Formula	Space group	Case	Method	Remark	Result	experiment
MnRu5Si4	P4/mmm	-	DFT-PBEsol	not the ground state	bulk modulus 264 GPa	-
NaTe	#55	-	DFT-HSE06	-	calculated energy band gap 0.76 eV	-
C9H10As2	#4	-	rVV10	-	shear modulus (VRH average) 2.82 GPa; E_Hill 7.73 GPa; Poisson's ratio νH in the Hill approximation 0.371	-
LaSH	#187	at 3 GPa	TASK	-	electron band mass 0.43 mₑ	-
KYIn2I6	R3	-	r²SCANh	-	calculated energy band gap 3.43 eV	-
CH3SiNO	#62	at 2 GPa	r²SCAN+D3(BJ)	-	calculated minimum direct band gap 6.024 eV	-
Ga7P4As3	#160	-	vdW-DF-C09	-	mean atomic volume 21.8 A^3/atom	-
C20H8S2	P21/c	-	r²SCAN+D3(BJ)	doubtful	harmonic average of the effective mass of holes over crystal directions 2.788 mₑ	-
VReSe2Te2	P-6m2	-	r²SCAN+rVV10	-	net magnetic moment μ 0.27 μB/atom	-
C18H4I4N4S4	P-1	at 2 GPa	rVV10	-	mean atomic volume 14.2 A^3/atom	-
SbPS	#129	on the lattice of SbPSe	HSE12	-	electronic DOS in a window of about ±0.2 eV centered on the Fermi energy 0.189 states/eV per atom	-
PdEr2BaO5	#71	-	DFT-r2SCAN	-	electronic DOS in a window of about ±0.2 eV centered on the Fermi energy 0.315 states/eV per atom; spin polarization near EF -83.32 %; largest local spin magnetic moment μ_spin 2.925 Bohr magnetons	-
Cr3C2	#63	-	MACE-MPA-0 (machine-learned potential)	-	mean atomic volume 8.7 A^3/atom	Cr3C2 (Pnma): volume 8.98 Å³/atom (diffraction)
Pt4NiHg	P4/mmm	-	DFT-PBEsol	-	mean atomic volume 15.0 A^3/atom	-
Ir2NpSi2	#129	-	PET-OMat-S (machine-learned potential)	not the ground state; without LO-TO splitting	highest phonon wavenumber at q = 0 (without LO–TO splitting) 439 1/cm	-
Cu2ZnPbS4	Ama2	-	MACE-MPA-0 (machine-learned potential)	-	minimum optical phonon frequency ω_min at the Γ point (imaginary modes negative) 41.17 1/cm	-
AgYBa2O4	#123	-	DFT-PBEsol	-	harmonic average of the effective mass of holes over crystal directions 0.811 mₑ	-
Co2Ru2NbZr	#44	on the lattice of TiNbRu2Co2	DFT-HSE06	-	calculated energy band gap 0.00 eV	-
rock salt TaC	#225	-0.8% biaxial strain in the (001) plane	MACE-MPA-0 (machine-learned potential)	-	minimum optical phonon frequency ω_min at the Γ point (imaginary modes negative) 444.8 1/cm	-
Cd2GeSiP4	#82	on the lattice of Pb2GeSiP4	SCAN+rVV10	-	electronic DOS in a window of about ±0.2 eV centered on the Fermi energy 0.076 states/eV per atom	-
CoPt2	I4/mmm	+2% biaxial strain in the (001) plane	DFT-r2SCAN	-	electronic DOS in a window of about ±0.2 eV centered on the Fermi energy 0.715 states/eV per atom; mean Fermi velocity ⟨vF⟩ 5.018 10⁵ m/s; spin polarization near EF -52.89 %; largest local spin magnetic moment μ_spin 2.210 Bohr magnetons	-
Hg7MgS4Se4	#156	-	DFT-HSE06	-	calculated minimum direct band gap 0.226 eV	-
Nb7Ta4	#2	at 12 GPa	DFT-PBEsol	-	mean atomic volume 16.6 A^3/atom	-
tetragonal InAgS2	-	-1.5% uniaxial strain along [110]	DFT-PBEsol	doubtful: the gap is so narrow that the bands may be inverted	harmonic average of the effective mass of holes over crystal directions 0.151 mₑ	-
C26H34N4	#2	at 3 GPa	HSE06+D3	-	maximum distance from H to its first-shell neighbors 1.102 Å; volumetric change -13.85 %	-
LuSbO3	#160	-	PBEsol+D3(BJ)	-	electron band mass 0.64 mₑ	-
Hf2SnS5Se	P3m1	-3% biaxial strain in the (0001) plane	TASK	-	harmonic average of the effective mass of holes over crystal directions 0.336 mₑ	-
Sn2TiO4	P42/mbc	+4.5% biaxial strain in the (001) plane	BLYP	-	calculated energy band gap 1.27 eV	unstrained Sn2TiO4 (P42/mbc): band gap 1.5 eV (powder, surface photovoltage spectroscopy)
Al3Ga5P5As3	#6	-	PBEsol+D3	doubtful: it includes the strain energy of another functional's geometry	heat of formation -0.25 eV/atom	-
Co3Ag3Mo2	#38	-1.5% uniaxial strain along [010]	DFT-PBEsol	-	mean atomic volume 13.9 A^3/atom	-
Ge2SnS3	#59	-	DFT-r2SCAN	-	ρ 4.229 g/cc; avg. NN distance rNN 2.430 Å; lattice parameter a 3.943 Å; lattice constant b 11.83 Å; c lattice constant 6.064 Å; average of the 6 shortest interatomic distances from the Ge site 2.840 Å	-
Sn6Ge7Si3	#6	-	r²SCAN-L	doubtful: it includes the strain energy of another functional's geometry	heat of formation 0.11 eV/atom	-